Computed values

When ordered Al1.5Ga0.5O3 (space group Pc) (-2% [010] uniaxial strain) is calculated with PBEsol (remark: without LO-TO splitting), the highest zone-center phonon is 797 cm-1.
We ran HSEsol on RaMgPH (space group P3m1) (ε_biax = -0.5% in the (0001) plane) and found that its volume is 21.8 Å³/atom.
We ran HSE06 on Rb4HClBr2 (space group P2/m) (fixed K4HClBr2 cell) and found that its calculated smallest direct gap is 5.126 eV.
When Hf2ZrGeO8 (space group C222) is calculated with r²SCAN+D3(BJ) (remark: doubtful: it includes the strain energy of another functional's geometry), the formation energy is -3.22 eV/atom.
When Lu6Al2O (space group Fm-3m) is calculated with r²SCAN+rVV10, the formation energy is -0.88 eV/atom.
We ran r²SCAN on Ca2AlVO6 (space group Fm-3m) (remark: doubtful) and found that its electron effective mass is 1.27 m_e.
When alpha-Bi2SeO5 (space group Aem2) (ε_biax = -1.6% in the (100) plane) is calculated with RS-DDH, the calculated smallest direct gap is 4.490 eV.
When Cu2Bi2O2SSe (space group P4mm) (-1.2% [001] uniaxial strain) is calculated with MACE-MPA-0+D3(BJ) (machine-learned potential), the energy relative to the unstrained cell is 0.523 meV/atom and the uniaxial stress, positive in tension is -0.848 GPa.
When NbWHfC3 (space group P3m1) is calculated with HISS+SOC, the volume is 13.9 Å³/atom.
When B2 IrAl (space group Pm-3m) (-2.25% uniaxial strain along [001]) is calculated with revTPSS, the density of states within about 0.2 eV of the Fermi level is 0.353 states/eV per atom, the mean Fermi velocity is 3.165 10⁵ m/s, the energy relative to the unstrained cell is 7.200 meV/atom and the uniaxial stress, positive in tension is -7.448 GPa.
When LiSnBi (space group R-3m) is calculated with SevenNet-0 (machine-learned potential), the volume is 28.5 Å³/atom.
When zinc sulfide (space group P63mc) (ε_biax = +1% in the (0001) plane) is calculated with HSE06, the calculated band gap is 3.27 eV. Measurements on unstrained ZnS (cubic, F-43m) find a band gap of 3.68 eV (298 K).
When K2NbBiO6 (space group Fm-3m) is calculated with PET-OMAD-S (machine-learned potential), the volume is 13.6 Å³/atom.
We ran MACE-MPA-0 (machine-learned potential) on Cu3CdZn2S6 (space group P3m1) and found that its elastic constant C44 is 15.95 GPa, its Poisson's ratio (Hill average) is 0.354, its longitudinal speed of sound in a polycrystal is 4.689 km/s, its transverse speed of sound in a polycrystal is 2.229 km/s and its elastic Debye temperature is 274.8 K.
When Ni5In (space group P-62m) (fixed Cu5In cell) is calculated with PBEsol+DMFT, the largest lasting moment of a d shell in the paramagnet is 0.310 μB, the largest instantaneous moment of a d shell is 1.031 μB and the mass enhancement of the quasiparticles is 2.299.
When WTi4 (space group C2/m) is calculated with HSE06, the volume is 16.8 Å³/atom.
We ran LDA on CdSnPAs (space group R3m) and found that its formation energy is -0.05 eV/atom.
We ran HSE06 on CaPb2SnTe4 (space group P2/m) (+1.2% [001] uniaxial strain) (remark: without LO-TO splitting) and found that its highest zone-center phonon is 168 cm-1.
When InPtPd2 (space group P4/mmm) is calculated with PET-OMAD-S (machine-learned potential), the formation energy is -0.43 eV/atom.
We ran r²SCANh on NaTe (space group P-1) and found that its calculated band gap is 1.47 eV.
When HfCr5Ga2 (space group P-4m2) is calculated with PBEsol, the bulk modulus is 190 GPa.
When CS14 (space group R-3m) is calculated with HSE06+D3, the lowest optical phonon at the zone centre (negative if imaginary) is 27.17 cm⁻¹.
We ran HSE06 on Ni5Al3 (space group Im-3m) and found that its volume is 11.4 Å³/atom.
When Ni2CuGa (space group I-4m2) (fixed Ni2CuAl cell) is calculated with r²SCAN, the calculated band gap is 0.00 eV.
We ran r²SCAN on chalcopyrite silver aluminum sulfide (external pressure of 1 GPa) and found that its lattice constant a is 5.708 Å, its lattice constant c is 10.28 Å, its density is 3.945 g/cm³, its mean distance to the nearest neighbour is 2.326 Å, its shortest distance from Al to its first shell of neighbours is 2.251 Å and its longest distance from Al to its first shell of neighbours is 2.251 Å. In experiments on AgAlS2 (chalcopyrite, I-42d) at ambient pressure, a = 5.7 Å (300 K) and the density is 3.94 g/cm³.
We ran HSE06 on NaBTiO4 (space group I-4) and found that its lattice constant a is 4.929 Å, its lattice constant c is 7.300 Å, its density is 2.728 g/cm³ and its mean distance to the nearest neighbour is 1.649 Å.
We ran HISS+SOC on ordered Mg0.2Cd0.8S0.4Se0.6 (space group R3m) and found that its calculated band gap is 2.06 eV.
When Hf2PtS6 (space group P-3m1) (-1% [11-20] uniaxial strain) is calculated with r²SCAN+D3(BJ), the energy relative to the unstrained cell is 1.041 meV/atom and the uniaxial stress, positive in tension is -1.585 GPa.
We ran LDA on calcium zinc oxysulfide (space group P63mc) (-1.5% [11-20] uniaxial strain) and found that its volume is 16.3 Å³/atom.
We ran r²SCAN on K2NiF4-type Rb2MgF4 (space group I4/mmm) and found that its volume is 16.1 Å³/atom.
When Ca2Zn3STe4 (space group R3m) is calculated with PBEsol+D3, the formation energy is -0.76 eV/atom.
When KH2N (space group P21/m) is calculated with SCAN+rVV10, the volume is 12.6 Å³/atom. In the lab, it shows a volume of 13.86 Å³/atom (diffraction).